HfVO4 (space group P2/c) / r2SCAN meta-GGA / mean atomic volume 10.3 Å³/atom
BaCoSiO4 (space group P63) / r2SCAN meta-GGA / mean atomic volume 14.8 Å³/atom
ThHfZr2N4 (space group R3m) / r2SCAN meta-GGA / mean atomic volume 13.1 Å³/atom
Hf2Bi (space group C2/m) / r2SCAN+rVV10 / mean atomic volume 23.2 Å³/atom
Mn4FeGa (space group Cmmm) / r2SCAN meta-GGA / mean atomic volume 13.7 Å³/atom
Hf2Zr2C3 (space group P4/mmm) / r2SCAN meta-GGA / mean atomic volume 14.4 Å³/atom
Ba2YGaTe5 (space group Cmc2_1) / r2SCAN+rVV10 / mean atomic volume 35.4 Å³/atom [lab value: volume = 34.73 Å³/atom (153 K, diffraction)]
RbTl3O5 (space group Pnma) / r2SCAN meta-GGA / mean atomic volume 16.9 Å³/atom
CsCu2TaSe4 (space group Ama2) / r2SCAN+rVV10 / mean atomic volume 27.1 Å³/atom
CdZn4O5 (space group I-4m2) / r2SCAN meta-GGA / mean atomic volume 12.6 Å³/atom
Au8Sc7VS16 (space group C2/m) / r2SCANh / mean atomic volume 22.3 Å³/atom
La2Rh6P (space group Fm-3m) / r2SCAN meta-GGA / mean atomic volume 17.2 Å³/atom
NaSr7Sn8F48 (space group Fm-3m) / r2SCAN0 / mean atomic volume 20.5 Å³/atom
WZn7Ge8As12P4 (space group P1) / r2SCAN meta-GGA / mean atomic volume 22.0 Å³/atom
Ni5ZrO4(BO3)2 (space group Pnma) / r2SCANh / mean atomic volume 9.7 Å³/atom
SrTi8Sn15O32 (space group Cm) / r2SCANh / mean atomic volume 15.3 Å³/atom
CoGa14AlO24 (space group P1) / r2SCAN meta-GGA / mean atomic volume 10.3 Å³/atom
Pb15CdTe16 (space group Im-3m) / HSEsol / mean atomic volume 33.0 Å³/atom
InGaTe (space group P3m1) / HSE06 hybrid DFT / mean atomic volume 28.1 Å³/atom
Mg4Al (space group C2/m) / r2SCAN+rVV10 / mean atomic volume 20.9 Å³/atom
Li2PbGeS4 (space group I-42m) / optB86b-vdW / mean atomic volume 20.8 Å³/atom
Cu64Cl (space group Fm-3m), no spin / r2SCAN meta-GGA / mean atomic volume 11.7 Å³/atom
Zr4NbC5 (space group I4/mmm) / r2SCAN meta-GGA / mean atomic volume 12.7 Å³/atom
La4Al2O (space group I4/mmm) / r2SCAN+rVV10 / mean atomic volume 28.5 Å³/atom